Simulation summary

At the GGA-PBEsol level, In2Al5P4As3 (R3m) shows an electron band mass of 0.34 mₑ. As measured, SnS2 (CdI2 type, P-3m1) has a refractive index of 2.72 (single crystal, at 2100 nm, in the basal plane, 300 K, reflectivity). As measured, SnS2 (P-3m1) has an electronic permittivity of 7.6 (in the basal plane, infrared reflectivity). According to r²SCAN, tin(IV) sulfide (SnS2) (Pna21) has an orientationally averaged electronic relative permittivity εr,∞ of 5.166 and a n∞ (orientational average) of 2.273. According to SG4, Mg2Hg4Se5Te (P3m1) has a volume of 29 Å3/atom. According to GGA-PBEsol, ordered Ba0.5Sr0.5Ga2O4 (P-31m) has a polycrystalline shear modulus in the Voigt-Reuss-Hill approximation of 37.78 GPa, a VRH Young's modulus of 100.5 GPa, a C11 of 156.9 GPa, a C12 of 97.72 GPa and a C13 of 60.30 GPa. According to MACE-MPA-0 (machine-learned potential), Ag2HgGeTe4 (I-42m) has an E_f of -0.1 eV atom⁻¹. At the HSE06 level, the La-Pt-In compound LaPtIn3 (I4mm) (biaxial ε∥ = +2%, (001) plane) shows a volume of 25 Å3/atom. At the GGA-PBEsol level, the Hf-Ni-Ga compound HfNiGa (I4mm) shows an electrical resistivity at 300 K of 46 μΩ-cm. According to GGA-PBEsol, SrTaNO2 (P4mm) has a bulk modulus K of 156 GPa. At the AM05 level, the Ba-Pd-Zn-In compound BaPdZnIn (R3m) shows an E_f of -0.4 eV atom⁻¹. According to r2SCAN+D3(BJ), ordered GaSn0.75Ge0.25Se (Cm) has a density of electronic states g(E) within roughly 0.4 eV on either side of the Fermi level of 0.175 states/eV per atom. According to r²SCAN, Al3PAsSb (C222) (under uniaxial strain of -1% in the [010] direction) has a lowest Γ-point phonon frequency excluding acoustic modes (imaginary reported as negative) of 81.06 cm⁻¹, a κl,avg (300 K) of 30.86 W m⁻¹ K⁻¹ and an orientation-averaged phonon thermal conductivity at 300 K for isotopically pure material of 31.39 W m⁻¹ K⁻¹. According to MACE-MPA-0 (machine-learned potential), magnesium indium hafnium oxide (MgIn2HfO6) (R3) has a bulk modulus K of 148 GPa. According to r²SCAN, strontium lutetium silver fluoride (Sr2LuAgF8) (I4/mmm) has an electron band mass of 0.58 mₑ. According to GGA-PBEsol, Cd3PBrI2 (Pm) has a volume of 34 Å3/atom. According to LDA, ordered Si0.1Ge0.9 (I-4m2) (under uniaxial strain of +1.6% in the [110] direction) (remark: without LO-TO splitting) has a highest phonon wavenumber at q = 0 (without LO–TO splitting) of 397 cm⁻¹. According to r2SCAN+D3(BJ)-ATM, cesium palladium hydride (Cs2PdH6) (Fm-3m) has a lowest Γ-point phonon frequency excluding acoustic modes (imaginary reported as negative) of 59.67 cm⁻¹, an orientationally averaged electronic relative permittivity εr,∞ of 2.716, a n∞ (orientational average) of 1.648 and a double refraction (ne − no) of 0.000. According to r²SCAN, barium silver bismuth telluride (BaAgBiTe3) (P21/m) has a density of 6.603 g/cc, an average nearest-neighbor distance ⟨dNN⟩ of 3.071 Å, a lattice parameter a of 9.406 Å, a lattice constant b of 4.575 Å, a cell length c of 10.07 Å and a conventional unit-cell parameter β of 103.7 degrees. When SiC (4H polytype, P63mc) is measured, the band gap is 3.26 eV. According to mBJ, silicon carbide (SiC) (I212121) has a computed band gap of 0.2 eV. According to r2SCAN0, Rb4HCl3 (Pm-3m) (remark: doubtful: it includes the strain energy of another functional's geometry) has a formation energy referenced to the Fm-3m phases of RbCl and RbH of 15.75 meV per atom. According to HSE06, the Sc-Ti-Cu-Ga compound ScTiCuGa (P4mm) (remark: without LO-TO splitting) has a highest phonon wavenumber at q = 0 (without LO–TO splitting) of 252 cm⁻¹. At the PET-OMat-S (machine-learned potential) level, rubidium magnesium bismuth bromide (RbMgBiBr6) (P312) shows an E_f of -1.4 eV atom⁻¹. According to GGA-PBEsol, cobalt gold silicide (Co2AuSi2) (P4/mbm) (remark: without LO-TO splitting) has a highest phonon wavenumber at q = 0 (without LO–TO splitting) of 414 cm⁻¹. According to HSE06+BSE, GaSiO3 (P-31m) has a n at 589 nm including e–h interaction of 1.938. According to r2SCAN+rVV10, FrAuSe (Cmcm) has a computed band gap of 1.9 eV.